{"formula": "CuAu-ordered In0.5Ga0.5P", "xc": "DFT-PBEsol", "mean atomic volume [A^3/atom]": 22.6}
{"formula": "TiV2W3N6", "sg": "Imm2", "case": "-1.5% [001] uniaxial strain", "xc": "MACE-MPA-0 (machine-learned potential)", "mean atomic volume [A^3/atom]": 9.4}
{"formula": "Al3NPAs", "sg": "P3m1", "case": "-0.75% [0001] uniaxial strain", "xc": "PBE+D3", "mean atomic volume [A^3/atom]": 17.7}
{"formula": "TlReS4", "sg": "I41/amd", "xc": "DFT-PBE", "mean atomic volume [A^3/atom]": 31.5}
{"formula": "ordered Pd2Ge0.5Si0.5", "sg": "P-6m2", "xc": "DFT-PBE", "mean atomic volume [A^3/atom]": 14.9}
{"formula": "ordered FeS0.5Se0.5", "sg": "P-6m2", "case": "pressure: 6 GPa", "xc": "DFT (LDA)", "mean atomic volume [A^3/atom]": 12.0}
{"formula": "Ca2TiRuO6", "sg": "P4/mmm", "xc": "MACE-MPA-0 (machine-learned potential)", "mean atomic volume [A^3/atom]": 12.0}
{"formula": "TaNb3V2C6", "sg": "C2/m", "case": "+1.6% [010] uniaxial strain", "xc": "PET-MAD-S 1.6 (machine-learned potential)", "mean atomic volume [A^3/atom]": 10.6}
{"formula": "InGaPAs", "sg": "R3m", "case": "(0001)-plane biaxial strain: -0.5%", "xc": "DFT-PBE", "mean atomic volume [A^3/atom]": 24.9}
{"formula": "CsLi2CuO2", "sg": "I4/mmm", "xc": "MACE-MPA-0 (machine-learned potential)", "mean atomic volume [A^3/atom]": 14.5}
{"formula": "ordered Zn0.5Cd0.5Te", "sg": "P-4m2", "xc": "PBE+D2", "mean atomic volume [A^3/atom]": 31.2}
{"formula": "Ni3Ag3Al2", "sg": "Pmm2", "case": "+2% biaxial strain in the (001) plane", "xc": "DFT-PBE", "mean atomic volume [A^3/atom]": 14.4}
{"formula": "Co21Pd6Au", "sg": "P4/mmm", "xc": "DFT-PBE", "mean atomic volume [A^3/atom]": 12.2}
{"formula": "Ta3W", "sg": "Cmmm", "xc": "DFT-PBE", "mean atomic volume [A^3/atom]": 17.7}
{"formula": "ordered MoS1.5Se0.5", "sg": "P3m1", "xc": "optB88-vdW", "mean atomic volume [A^3/atom]": 18.9}
{"formula": "CdO", "sg": "Fm-3m", "xc": "DFT-PBE", "mean atomic volume [A^3/atom]": 13.7, "experiment": "volume 12.95 Å³/atom (diffraction)"}